Compound & Symmetry & Case & Functional & Result & expt. \\
\hline
Al$_2$InGaN$_4$ & C2/m & - & PBEsol & incompressibility 226 GPa & - \\
Zr$_4$S$_6$SeTe & P3m1 & lattice fixed to that of Pt$_4$S$_6$SeTe & r2SCAN+rVV10 & D(E) averaged from about 0.4 eV below to about 0.4 eV above E$_F$ 0.210 states/eV per atom & - \\
Al$_2$Ga$_3$InN$_6$ & R3 & under biaxial strain of -1% in the (11$\bar{2}$0) plane & r2SCAN & hole effective mass (harmonic mean over directions) 0.600 m_e; energy relative to the unstrained structure 2.928 meV atom⁻¹; average of the two in-plane principal stresses (tension taken as positive) -3.841 GPa & - \\
CoFe2Ni9 & P4/mmm & on the lattice of CoPd2Ni9 & r2SCAN & net magnetic moment μ 1.22 μB per atom & - \\
TaKSe$_2$ & P6$_3$/mmc & - & PBEsol & elastic tensor component C$_{33}$ 132.7 GPa; elastic tensor component C$_{44}$ 40.29 GPa; ν$_{VRH}$ 0.234; isotropic aggregate V$_P$ 4.171 km/s; transverse wave speed c$_T$ in a polycrystalline solid 2.459 km/s; Debye temperature from elastic constants 289.3 K & - \\
SnCdGePAs & P1 & - & optB86b-vdW & D(E) averaged from about 0.2 eV below to about 0.2 eV above E$_F$ 0.097 states/eV per atom & - \\
HgLi$_2$GeS$_3$Se & P1 & P1 configuration, 50% heteroatomic pairs & r2SCAN & computed E$_g$ 1.73 eV & - \\
Ni$_4$PdPt$_3$ & P4mm & - & HLE17 & net magnetic moment μ 0.50 μB per atom & - \\
La3TiO4Cl5 & Pnma & - & r2SCAN+D3(BJ) & average electron effective mass 2.35 m_e & - \\
Fe4TiSi3 & P4/mmm & +2% biaxial strain in the (001) plane, other dimensions held & v2-sregTM & D(E) averaged from about 0.2 eV below to about 0.2 eV above E$_F$ 0.163 states/eV per atom & - \\
Pd$_3$Cu$_2$AuPt$_2$ & C2/m & +1.2% [010] uniaxial strain & PBEsol & volume per atom 14.3 A^3/atom & - \\
wolframite-type NiMoO4 & P2/c & - & PBEsol+U & largest on-site spin moment 1.778 Bohr magnetons & NiMoO4 (C2/m): ordered moment 1.62 μB (for Ni, 1.5 K, neutron powder diffraction) \\